First-principles data

At the GGA-PBEsol level, CsAlTe2 in Ama2 (remark: without LO-TO splitting) shows an ω_max(Γ) of 363 1/cm.

At the r²SCAN+D3(BJ) level, Ca2In2S5 in No. 164 (remark: without LO-TO splitting) shows an ω_max(Γ) of 423 1/cm.

At the r²SCAN level, Y3CoNi2 in P4/mmm (remark: without LO-TO splitting) shows an ω_max(Γ) of 188 1/cm.

As measured, unstrained LuVO4 (I41/a) has a highest zone-centre phonon of 830 cm⁻¹ (Raman). According to GGA-PBEsol, scheelite-type lutetium orthovanadate in No. 88 (+1.5% [100]/[001] shear strain) (remark: without LO-TO splitting) has an ω_max(Γ) of 827 1/cm.

At the r²SCAN level, Zr2Ag3 in No. 139 (remark: without LO-TO splitting) shows an ω_max(Γ) of 175 1/cm.

In experiments on SO2 (Aea2), the highest zone-centre phonon is 1322 cm⁻¹ (infrared absorption). According to PET-MAD-S 1.6+D3(BJ) (machine-learned potential), sulphur dioxide in No. 19 (remark: without LO-TO splitting) has an ω_max(Γ) of 1323 1/cm.

According to r²SCAN, Cs3Na3P2 in No. 166 (remark: without LO-TO splitting) has an ω_max(Γ) of 299 1/cm.

According to r²SCAN, Lu3Ni2Au in No. 123 (remark: without LO-TO splitting) has an ω_max(Γ) of 146 1/cm.

According to MACE-MPA-0+D3(BJ) (machine-learned potential), Al4S4BrClI2 in P1 (remark: without LO-TO splitting) has an ω_max(Γ) of 533 1/cm.

According to r²SCAN+D3(BJ), Sc2SnSi3O11 in No. 1 (remark: without LO-TO splitting) has an ω_max(Γ) of 1079 1/cm.

According to PET-MAD-S 1.6 (machine-learned potential), ScRu2P2 in No. 139 (remark: without LO-TO splitting) has an ω_max(Γ) of 464 1/cm.

According to HSEsol, CoCuAl2 in No. 44 (remark: without LO-TO splitting) has an ω_max(Γ) of 407 1/cm.

At the GGA-PBEsol level, Sr2PdCu in R3m (remark: without LO-TO splitting) shows an ω_max(Γ) of 201 1/cm.

At the PET-OMat-S (machine-learned potential) level, TaZnGe2 in No. 129 (remark: without LO-TO splitting) shows an ω_max(Γ) of 222 1/cm.

At the r²SCAN level, RbK2LaBr6 in No. 146 ((0001) plane strained biaxially by +1%) (remark: without LO-TO splitting) shows an ω_max(Γ) of 157 1/cm.

According to r²SCAN, Al3PAsSb in No. 8 (remark: without LO-TO splitting) has an ω_max(Γ) of 421 1/cm.